First-principles data

formula	symmetry	case	functional	V/N [Å³ per atom]	experiment
Ba2HfTaO6	P4/mmm	-	PBEsol	13.9	-
Cs2LiRhF6	P-3m1	-2% [11-20] uniaxial strain	r2SCAN	16.9	-
IrGe	Pnma	-	PBEsol	15.4	volume 15.37 Å³/atom (diffraction)
C4H5NO3	P2_12_12_1	-	r2SCAN+D3(BJ)	9.0	volume 9.41 Å³/atom (133 K, diffraction)
FePdSe4	P-1	-	PBEsol	17.3	-
Mg3GeO	Pm-3m	-	MACE-MPA-0 (machine-learned potential)	15.6	-
Cu2Ge	Fm-3m	-	LDA	14.2	-
Li2CoCrO4	C2/m	+1% uniaxial strain along [001]	PET-OMat-S (machine-learned potential)	8.7	-